First-principles data

r²SCAN run on yttrium monoaluminate (space group R32), under 4 GPa finished: length of lattice vector a = 5.323 Å, cell parameter along the c axis = 13.61 Å, calculated density = 4.888 g/cm³, average nearest-neighbor distance = 1.993 Å, minimum Al–neighbor distance d_min = 1.952 Å [expt.: YAlO3 (orthorhombic, Pnma): density = 5.35 g/cm³ (single crystal, undoped)]
SevenNet-0 (machine-learned potential) run on YLa₅O₉ (space group P3m1), strained +6.75% in shear between [0001] and [11̄00] finished: strain energy = 11.63 meV per atom, shear stress = 3.433 GPa
r²SCAN run on Mo₃Ta₃N₄ (space group P4mm), uniaxially strained by +1% along [110], zero transverse strain (remark: without LO-TO splitting) finished: highest phonon wavenumber at q = 0 (without LO–TO splitting) = 610 1/cm
LDA run on Zr2WHfSi4 (space group Pm) finished: formation energy from the elements = -0.70 eV/atom
PBE run on MoW₂S₅Se, isolated sheet, -1% uniaxial strain along the shortest lattice vector (remark: doubtful) finished: E_vac − E_CBM = 3.98 eV
r²SCAN run on Hf2SnGeO8 (space group Immm), -0.5% biaxial strain in the (100) plane finished: length of lattice vector a = 6.271 Å, lattice parameter b = 6.625 Å, cell parameter along the c axis = 6.676 Å, calculated density = 8.098 g/cm³, average nearest-neighbor distance = 1.964 Å, shortest Hf–X distance (X in the first shell) = 2.048 Å
PBEsol run on wurtzite boron nitride, (0001) biaxial strain, ε = +1.5% (remark: without LO-TO splitting) finished: highest phonon wavenumber at q = 0 (without LO–TO splitting) = 1100 1/cm [expt.: unstrained BN (hexagonal, AA' stacking, P63/mmc): highest zone-centre phonon = 1367 cm⁻¹ (infrared spectroscopy)]
SevenNet-l3i5+D3(BJ) (machine-learned potential) run on CsCl-type caesium iodide finished: cell volume per atom = 47.4 Å^3/atom [expt.: volume = 47.62 Å³/atom (diffraction)]